Simulation summary

Compound, Symmetry, experiment, Functional, Remark, Result
Mo7C2, P21/c, -, r2SCAN, -, energy above the convex hull of competing phases 49 meV atom⁻¹; Fermi-level density of states 0.53 per eV per atom
MgNb₂O₆, P3, "MgNb2O6 (Pbcn): optical gap 4.2 eV (single crystal, 15 K, optical absorption edge)", r2SCAN, -, calculated bandgap energy 3.53 eV
In₂Sn₃Si₂, Cmcm, -, r2SCAN, -, volume 25.0 Å³ per atom
Pd₆Se (210), Pnma, -, r2SCAN, -, surface energy per unit area 0.95 J/m²
Cu₂FeAlRh₂O₇, R3m, -, r2SCAN+U+rVV10, the magnetic order is undecided, net magnetic moment μ 0.00 μ_B/atom
TaMn2AlC2, P63/mmc, -, r2SCAN, -, shear modulus G 123 GPa; E-modulus 301 GPa
AsTeCl, R3m, -, r2SCAN+rVV10, -, energy of exfoliation 24.4 meV/Å²
CsTlCrGeBr₆, I4/m, -, r2SCAN+rVV10, the magnetic order is undecided, net magnetic moment μ 0.40 μ_B/atom
NaCdOF, P4/mmm, -, r2SCAN+rVV10, -, ΔHf -2.12 eV atom⁻¹
LiLa₄AlTiO₁₀ (130), Cmc2₁, -, r2SCAN, -, surface energy per unit area 0.99 J/m²
MgCd2As2, P-3m1, -, r2SCAN+rVV10, -, crystal density 6.03 g/cc; energy above the convex hull of competing phases 24 meV atom⁻¹; E_coh per atom 2.46 eV atom⁻¹
CaNb₆Ga, I4/mmm, -, r2SCAN, -, net magnetic moment μ 0.00 μ_B/atom